Task: estimate the PBEsol+D3(BJ) result for LiZnF3 (space group Cmcm) (external pressure of 8 GPa).
Answer: V/N 9.1 Å3/atom

Task: estimate the DFT (PBE) result for a 2D sheet of InTe (constrained to the InSe lattice).
Answer: wavenumber of the lowest-lying optical phonon at the Brillouin zone centre (negative if imaginary) 29.60 cm^-1

Task: estimate the DFT (PBEsol) result for a sheet of CdCoBr4 (+2% biaxial strain in its plane).
Answer: maximum site-projected spin moment 2.405 μ_B

Q: What does SevenNet-0 (machine-learned potential) give for 10H-ZnS (space group P6_3mc) (ε_[0001] = +1.2%, uniaxial)?
A: The strain energy is 0.948 meV/atom and the σ (uniaxial, tension positive) is 1.254 GPa.

Task: estimate the PBE+D3(BJ) result for ordered In0.5Ga0.5S (space group P-6m2) (remark: doubtful).
Answer: average high-frequency dielectric constant 6.923 and long-wavelength index of refraction (isotropic average) 2.631

Q: What does PBE+D3(BJ) give for ZrS2 (space group P-3m1) (-0.5% biaxial strain in the (0001) plane)?
A: The ε(0) is 36.9.
Experiment gives unstrained ZrS2 (CdI2 type, P-3m1) a static permittivity of 34.5 (in the basal plane, 298 K, from oscillator fit to reflectance, infrared reflectance).

Task: estimate the DFT-LDA result for AlN (space group Fm-3m).
Answer: isotropic shear modulus μ (Hill approximation) 242.8 GPa, Young's modulus E in the Hill approximation 559.1 GPa, second-order elastic constant C11 466.8 GPa, second-order elastic constant C12 167.8 GPa and second-order elastic constant C44 336.0 GPa
Experimentally, AlN (P63mc) has a shear modulus of 130 GPa (polycrystal, ultrasonic) and a Young's modulus of 320 GPa (ceramic, 170 W/m/K grade substrate).

Task: estimate the PET-OMAD-S (machine-learned potential) result for Zr2Nb3N5 (space group R-3m) (remark: without LO-TO splitting).
Answer: top zone-centre optical mode 554 cm^-1

Q: What does DFT (PBE) give for Pt3Zn3AlSn (space group Amm2) (external pressure of 12 GPa)?
A: The d_max from Pt to its first coordination shell is 2.975 Å and the dilatation ΔV/V is -7.284 %.

Q: What does DFT (PBE) give for LaY2 (space group P-6m2) (-1.2% uniaxial strain along [11-20])?
A: The V/N is 34.1 Å3/atom.

Q: What does SCAN give for ordered GaAs0.25Sb0.75 (space group Amm2)?
A: The calculated Eg is 0.00 eV.
Experimentally, GaAs0.25Sb0.75 (alloy, F-43m) has a band gap of 0.68 eV (polycrystal, 300 K, optical).

Q: What does DFT (PBE) give for Fe13Co3 (space group P4/mmm)?
A: The ΔHf is -0.03 eV atom⁻¹.

Task: estimate the r2SCAN meta-GGA result for Ga5InN6 (space group P-3m1).
Answer: calculated Eg 1.19 eV

Q: What does WC give for Fe3Co2Pd (space group P-3m1)?
A: The density of states within about 0.2 eV of the Fermi energy is 1.067 states/eV per atom, the degree of spin polarisation around EF is -74.45 % and the maximum site-projected spin moment is 2.794 μ_B.

Task: estimate the DFT-LDA result for rutile VO2 (space group P4_2/mnm).
Answer: density of states within about 0.2 eV of the Fermi energy 0.789 states/eV per atom, isotropic shear modulus μ (Hill approximation) 123.5 GPa, Young's modulus E in the Hill approximation 322.7 GPa, second-order elastic constant C11 358.7 GPa, second-order elastic constant C12 275.7 GPa and second-order elastic constant C13 195.0 GPa

Q: What does DFT (PBEsol) give for In2BN3 (space group P63mc)?
A: The CBM effective mass is 0.08 m₀.